DFT results

With PBEsol, we obtain for orthorhombic C4GeSi5 (#44) (-1% uniaxial strain along [100]) a volume of 12 Å³/atom. Calculations on hexagonal lutetium oxide Lu3O (#193) (+0.8% biaxial strain in the (10-10) plane) with r2SCAN yield a volume of 22 Å³/atom. With SevenNet-0 (machine-learned potential), we obtain for tetragonal cobalt platinum nickel germanide CoPtNi2Ge2 (#99) a volume of 13 Å³/atom. Calculations on monoclinic C6H8N8O8 (#12) with HSE06+D3 yield a volume of 10 Å³/atom. Measurements on C6H8N8O8 (C2/m) find a volume of 9.69 Å³/atom (294 K, diffraction).